With hybrid DFT (HSE06), we obtain for cubic intermetallic AuSnBi (space group F-43m, No. 216) an atomic volume of 27.1 A^3/atom.

Calculations on monoclinic intermetallic Ti5Al2 (space group C2/m, No. 12) (external pressure of 3 GPa) with DFT (LDA) yield an atomic volume of 15.3 A^3/atom.

Calculations on monoclinic iodyl fluoride (space group Cc, No. 9) ((010) biaxial strain, ε = +2%) with PET-OMat-S+D3(BJ) (machine-learned potential) yield an atomic volume of 16.7 A^3/atom.

Calculations on rhombohedral NaAgYInI6 (space group R3, No. 146) ((0001) biaxial strain, ε = +1%) with DFT (r2SCAN) yield an atomic volume of 40.3 A^3/atom.

Calculations on CaCo3SnGe (space group P-6m2) with PET-OMat-S (machine-learned potential) yield an atomic volume of 16.4 A^3/atom.

With DFT (r2SCAN), we obtain for cubic intermetallic Zr6InZn (space group Pm-3, No. 200) an atomic volume of 21.6 A^3/atom.

With hybrid DFT (HSE06), we obtain for Cu2ZnSnS3Se (space group P1) an atomic volume of 21.0 A^3/atom.

Calculations on hexagonal lutetium iridium boride LuIr3B2 (space group P6/mmm, No. 191) with DFT (r2SCAN) yield an atomic volume of 13.2 A^3/atom.

Calculations on cubic cesium gold chloride Cs2AuCl (space group Fm-3m, No. 225) with hybrid DFT (HSE06) yield an atomic volume of 39.6 A^3/atom.

With optPBE-vdW, we obtain for EuAg2Si2 (space group I4/mmm) an atomic volume of 19.9 A^3/atom. In experiments on it, the volume is 19.48 Å³/atom (diffraction).

With hybrid DFT (HSE06), we obtain for tetragonal calcium iridium manganese silicide CaIrMnSi2 (space group I-4m2, No. 119) an atomic volume of 16.8 A^3/atom.

Calculations on rhombohedral titanium molybdenum tin germanide Ti3Mo3SnGe (space group R3, No. 146) with DFT (r2SCAN) yield an atomic volume of 16.1 A^3/atom.

Calculations on tetragonal intermetallic Al2Pd3Zn (space group P4/mmm, No. 123) with DFT-PBEsol yield an atomic volume of 14.0 A^3/atom.

With N12-SX, we obtain for L11 PtCu (space group R-3m) (at 9 GPa) an atomic volume of 13.2 A^3/atom.

With MACE-MPA-0 (machine-learned potential), we obtain for orthorhombic TiGeSi2O8 (space group Immm, No. 71) ((001) biaxial strain, ε = +0.8%) an atomic volume of 9.2 A^3/atom.

Calculations on monoclinic aluminium sulfide (space group C2/m, No. 12) with DFT (r2SCAN) yield an atomic volume of 18.0 A^3/atom.

With DFT (r2SCAN), we obtain for Pd3Se2 (space group R32) an atomic volume of 18.9 A^3/atom.

Calculations on hexagonal Zr4AlC2P (space group P-6m2, No. 187) with hybrid DFT (HSE06) yield an atomic volume of 16.4 A^3/atom.

With rev-vdW-DF2, we obtain for tetragonal silver zinc aluminum telluride AgZn2AlTe4 (space group I-42m, No. 121) an atomic volume of 30.5 A^3/atom.

With DFT-PBEsol, we obtain for monoclinic intermetallic Mg2ScPd2 (space group C2/m, No. 12) (+0.8% uniaxial strain parallel to [001]) an atomic volume of 17.3 A^3/atom.

With HISS, we obtain for tetragonal intermetallic Y3Fe2Zn (space group P4/mmm, No. 123) (remark: doubtful) an atomic volume of 23.3 A^3/atom.

With DFT (r2SCAN), we obtain for CdPbAsSb (space group Cc) an atomic volume of 33.2 A^3/atom.

Calculations on orthorhombic intermetallic BaZn2Bi2 (space group Fmmm, No. 69) with HSEsol yield an atomic volume of 27.5 A^3/atom.

With HISS, we obtain for orthorhombic intermetallic CuAgIn4Sn4 (space group Amm2, No. 38) an atomic volume of 24.0 A^3/atom.

With DFT-PBEsol, we obtain for trigonal intermetallic Mg3AuCu2 (space group P-3m1, No. 164) an atomic volume of 15.8 A^3/atom.

Calculations on cubic intermetallic TiIr2Al (space group Fm-3m, No. 225) with PET-OMat-S (machine-learned potential) yield an atomic volume of 14.5 A^3/atom.

With OFR2, we obtain for rhombohedral potassium tantalum oxide K7TaO6 (space group R3, No. 146) an atomic volume of 17.5 A^3/atom.

With r²SCAN+SOC, we obtain for trigonal Al4N2PAs (space group P3m1, No. 156) an atomic volume of 15.5 A^3/atom.

Calculations on Ni4AgIn (space group Cmmm) with rev-vdW-DF2 yield an atomic volume of 13.2 A^3/atom.

With DFT (r2SCAN), we obtain for tetragonal magnesium mercury zinc sulfide MgHgZn2S4 (space group P-4m2, No. 115) an atomic volume of 21.8 A^3/atom.

With DFT-PBEsol, we obtain for tetragonal germanium (space group P43212, No. 96) an atomic volume of 20.4 A^3/atom. When it is measured, the volume is 20.45 Å³/atom (diffraction).

With DFT-PBEsol, we obtain for cubic magnesium cobalt antimonide MgCoSb (space group F-43m, No. 216) an atomic volume of 17.8 A^3/atom.